Simulation summary

At the CHGNet 0.3.0 (machine-learned potential) level, cubic perovskite PbTiO3 (at 5 GPa) (remark: without LO-TO splitting) shows a highest optical phonon frequency at Γ of 442 1/cm. Experiment gives PbTiO3 (tetragonal perovskite, P4mm) at ambient pressure a highest zone-centre phonon of 626.8 cm⁻¹ (ceramic, 300 K, unpolarised Raman).

At the GGA-PBEsol level, ordered In0.5Ga0.25Al0.25Sb (P3m1) (-2.4% biaxial strain in the (0001) plane) (remark: without LO-TO splitting) shows a highest optical phonon frequency at Γ of 315 1/cm.